trigonal Pb3Fe2Si4O14 (P321, trigonal) | PBE+U | a: 8.593 Å | lattice parameter c: 4.650 Å
trigonal Ga2NP (P3m1, trigonal), uniaxially strained by +1.5% along [11-20] | DFT-PBE | a: 3.559 Å | crystal density: 4.716 g/cm3 | average nearest-neighbor distance: 2.098 Å | shortest bond length from N to its first coordination sphere: 1.962 Å | longest N–X distance (X = first-shell neighbor): 2.147 Å | average lateral strain: -0.355 %
GaP (Pa-3) | DFT-PBE | a: 6.745 Å | crystal density: 4.359 g/cm3 | average nearest-neighbor distance: 2.341 Å | minimum distance from Ga to any other atom: 2.341 Å [lab value: GaP (F-43m): density = 4.13 g/cm³ (theoretical density)]
tetragonal GaAl2 (I4/mmm, tetragonal) | DFT-PBEsol (remark: doubtful: the k-mesh, or the interpolation on it, may be too coarse) | a: 2.925 Å | lattice parameter c: 11.66 Å | crystal density: 4.119 g/cm3 | average nearest-neighbor distance: 2.830 Å | shortest bond length from Ga to its first coordination sphere: 2.846 Å | longest Ga–X distance (X = first-shell neighbor): 2.925 Å
orthorhombic HfTiGe2Si2 (F222, orthorhombic), uniaxially strained by -2% along [100] | DFT-PBEsol | a: 4.884 Å | lattice constant b: 8.535 Å | lattice parameter c: 8.876 Å | crystal density: 7.681 g/cm3 | average nearest-neighbor distance: 2.620 Å | shortest bond length from Ge to its first coordination sphere: 2.609 Å
rhombohedral rhenium hexachloride (R-3, rhombohedral) | r2SCAN+rVV10 | a: 5.930 Å | lattice parameter c: 16.24 Å | crystal density: 4.018 g/cm3 | average nearest-neighbor distance: 2.284 Å | shortest bond length from Re to its first coordination sphere: 2.284 Å | longest Re–X distance (X = first-shell neighbor): 2.284 Å
triclinic KCoSi3O8 (P-1, triclinic) | PBE+U | a: 7.464 Å | lattice constant b: 7.674 Å | lattice parameter c: 8.229 Å
Sr2FeVO6 (P4/mmm), at 4 GPa | DFT-PBEsol | a: 3.787 Å | lattice parameter c: 7.533 Å | crystal density: 5.810 g/cm3 | average nearest-neighbor distance: 2.024 Å | shortest bond length from O to its first coordination sphere: 1.841 Å | longest O–X distance (X = first-shell neighbor): 1.925 Å
Tl2LiInCl6 (P-3m1) | DFT-PBE | a: 7.227 Å | lattice parameter c: 6.371 Å | crystal density: 4.283 g/cm3 | average nearest-neighbor distance: 2.707 Å | shortest bond length from In to its first coordination sphere: 2.540 Å | longest In–X distance (X = first-shell neighbor): 2.540 Å
orthorhombic RbKNiF5 (Cmcm, orthorhombic) | PBE+U | a: 5.910 Å | lattice constant b: 14.38 Å | lattice parameter c: 6.594 Å
orthorhombic BaBr2 (Pnma), at 8 GPa | DFT-PBEsol | a: 7.167 Å | lattice constant b: 4.810 Å | lattice parameter c: 9.428 Å | crystal density: 6.073 g/cm3 | average nearest-neighbor distance: 3.093 Å | shortest bond length from Ba to its first coordination sphere: 3.048 Å [lab value: BaBr2 (C23, Pnma) at ambient pressure: density = 4.781 g/cm³; BaBr2 (Pnma): a = 8.276, b = 4.956, c = 9.919 Å (quoted from Brackett et al., on the paper's own axes)]
khatyrkite (Al2Cu), +2% (001) biaxial strain | DFT-PBEsol | a: 6.125 Å | lattice parameter c: 4.780 Å | crystal density: 4.353 g/cm3 | average nearest-neighbor distance: 2.529 Å | shortest bond length from Al to its first coordination sphere: 2.598 Å | longest Al–X distance (X = first-shell neighbor): 3.263 Å [lab value: unstrained Al2Cu (Al2Cu type (tI12), I4/mcm): a = 6.063, c = 4.872 Å; unstrained Al2Cu (khatyrkite, I4/mcm): density = 4.42 g/cm³ (calculated from X-ray cell, natural crystal with minor Zn)]
L12 hafnium trialuminide (Pm-3m, cubic) | DFT-PBEsol | a: 4.062 Å | crystal density: 6.430 g/cm3 | average nearest-neighbor distance: 2.872 Å [lab value: HfAl3 (I4/mmm): density = 6.31 g/cm³ (X-ray)]
Te2GeO6 (P21/c) | DFT-PBEsol | a: 5.243 Å | lattice constant b: 6.858 Å | lattice parameter c: 8.914 Å | crystal density: 5.324 g/cm3 | average nearest-neighbor distance: 1.897 Å | β angle of the conventional unit cell: 124.4 degrees
rhombohedral FeIr3Sn4 (R3, rhombohedral) | DFT-PBEsol (remark: not the ground state) | a: 7.268 Å | lattice parameter c: 8.870 Å | crystal density: 13.59 g/cm3 | average nearest-neighbor distance: 2.672 Å | shortest bond length from Ir to its first coordination sphere: 2.670 Å | longest Ir–X distance (X = first-shell neighbor): 3.177 Å
orthorhombic SiGeC14 (Imm2, orthorhombic), +0.75% (100) biaxial strain | DFT-PBE | a: 5.366 Å | lattice constant b: 5.499 Å | lattice parameter c: 7.825 Å | crystal density: 3.867 g/cm3 | average nearest-neighbor distance: 1.608 Å | shortest bond length from Si to its first coordination sphere: 1.760 Å
rutile hafnium dioxide (P42/mnm, tetragonal), uniaxially strained by +3% along [110] | DFT-PBEsol | a: 4.888 Å | lattice parameter c: 3.169 Å | crystal density: 9.237 g/cm3 | average nearest-neighbor distance: 2.078 Å | shortest bond length from Hf to its first coordination sphere: 2.068 Å | longest Hf–X distance (X = first-shell neighbor): 2.134 Å [lab value: unstrained HfO2 (tetragonal, P42/nmc): density = 10 g/cm³ (high-temperature form)]
orthorhombic CrVS4 (Imma, orthorhombic), at a pressure of 2 GPa | DFT-PBE | a: 6.445 Å | lattice constant b: 6.875 Å | lattice parameter c: 9.184 Å | crystal density: 3.774 g/cm3 | average nearest-neighbor distance: 2.343 Å | average of the 3 shortest interatomic distances from the S site: 2.347 Å
rhombohedral CdMnTe2 (R3m, rhombohedral) | DFT-PBE (remark: not the ground state) | a: 4.601 Å | lattice parameter c: 22.30 Å | crystal density: 5.147 g/cm3 | average nearest-neighbor distance: 2.772 Å | shortest bond length from Te to its first coordination sphere: 2.729 Å | longest Te–X distance (X = first-shell neighbor): 2.864 Å
tetragonal LaMn2Si2 (I4/mmm, tetragonal) | DFT-PBE | a: 4.010 Å | lattice parameter c: 10.63 Å | crystal density: 5.924 g/cm3 | average nearest-neighbor distance: 2.537 Å [lab value: a = 4.108, c = 10.685 Å (diffraction)]
rhombohedral CuBiF4 (R-3m, rhombohedral), at a pressure of 7.5 GPa | DFT-r2SCAN | a: 3.998 Å | lattice parameter c: 16.78 Å | crystal density: 7.474 g/cm3 | average nearest-neighbor distance: 2.208 Å | shortest bond length from Cu to its first coordination sphere: 2.205 Å | longest Cu–X distance (X = first-shell neighbor): 2.382 Å
monoclinic WMo2S4Se2 (Cm, monoclinic), uniaxially strained by +1.5% along [010] | PBE+D3(BJ) | a: 12.37 Å | lattice constant b: 3.246 Å | lattice parameter c: 9.609 Å | crystal density: 6.691 g/cm3 | average nearest-neighbor distance: 2.424 Å | shortest bond length from Mo to its first coordination sphere: 2.389 Å
PtCuAl3 (P3m1) | DFT-PBE | a: 4.240 Å | lattice parameter c: 5.071 Å | crystal density: 7.143 g/cm3 | average nearest-neighbor distance: 2.493 Å | shortest bond length from Al to its first coordination sphere: 2.457 Å | longest Al–X distance (X = first-shell neighbor): 3.091 Å
HfZr3Se8 (P-4m2), at 2 GPa | DFT (LDA) | a: 4.520 Å | lattice parameter c: 13.02 Å | crystal density: 6.766 g/cm3 | average nearest-neighbor distance: 2.636 Å | shortest bond length from Hf to its first coordination sphere: 2.628 Å | longest Hf–X distance (X = first-shell neighbor): 2.946 Å
monoclinic In6Se7 (P21/m, monoclinic), uniaxially strained by +1% along [100] | DFT-r2SCAN | a: 9.620 Å | lattice constant b: 4.086 Å | lattice parameter c: 17.85 Å | crystal density: 5.987 g/cm3 | average nearest-neighbor distance: 2.727 Å | shortest bond length from Se to its first coordination sphere: 2.656 Å [lab value: In6Se7 (P21/m): a = 9.433, b = 4.068 Å (300 K, powder X-ray diffraction, on the paper's own axes)]
hexagonal EuCo2Al9 (P6/mmm, hexagonal) | DFT-PBE | a: 7.877 Å | lattice parameter c: 3.878 Å | crystal density: 4.085 g/cm3 | average nearest-neighbor distance: 2.510 Å | shortest bond length from Co to its first coordination sphere: 2.274 Å | longest Co–X distance (X = first-shell neighbor): 2.544 Å [lab value: a = 7.865, c = 3.898 Å (293 K, diffraction)]
rhombohedral MgCdGeSiO6 (R3, rhombohedral), -3% (0001) biaxial strain | DFT-r2SCAN | a: 4.800 Å | lattice parameter c: 14.53 Å | crystal density: 5.730 g/cm3 | average nearest-neighbor distance: 1.846 Å | shortest bond length from Mg to its first coordination sphere: 2.011 Å | longest Mg–X distance (X = first-shell neighbor): 2.215 Å
tetragonal RuCoPd2Si8 (P4mm, tetragonal), -1.5% (001) biaxial strain | DFT-PBEsol | a: 3.789 Å | lattice parameter c: 12.14 Å | crystal density: 5.694 g/cm3 | average nearest-neighbor distance: 2.385 Å | shortest bond length from Si to its first coordination sphere: 2.275 Å | longest Si–X distance (X = first-shell neighbor): 3.026 Å
hexagonal WMoAs2I2 (P-6m2, hexagonal) | rev-vdW-DF2 | a: 3.414 Å | lattice parameter c: 12.90 Å | crystal density: 8.716 g/cm3 | average nearest-neighbor distance: 2.686 Å
rhombohedral Hf3Zr2C5 (R-3m, rhombohedral) | DFT-PBEsol | a: 3.275 Å | lattice parameter c: 40.11 Å | crystal density: 10.40 g/cm3 | average nearest-neighbor distance: 2.313 Å | shortest bond length from Hf to its first coordination sphere: 2.305 Å | longest Hf–X distance (X = first-shell neighbor): 2.309 Å
Ti2CN (Pmmn), -0.8% uniaxial strain along [010] | DFT-r2SCAN | a: 3.033 Å | lattice constant b: 4.243 Å | lattice parameter c: 6.084 Å | crystal density: 5.165 g/cm3 | average nearest-neighbor distance: 2.119 Å | shortest bond length from N to its first coordination sphere: 2.122 Å
orthorhombic tridymite (silicon dioxide) (C2221, orthorhombic), -2% (001) biaxial strain | DFT-PBE | a: 4.933 Å | lattice constant b: 8.724 Å | lattice parameter c: 8.419 Å | crystal density: 2.203 g/cm3 | average nearest-neighbor distance: 1.630 Å | shortest bond length from O to its first coordination sphere: 1.625 Å [lab value: SiO2 (C2221): a = 5.034, b = 8.755, c = 8.212 Å (diffraction, on the paper's own axes); unstrained SiO2 (α-tridymite, C2221): density = 2.26 g/cm³]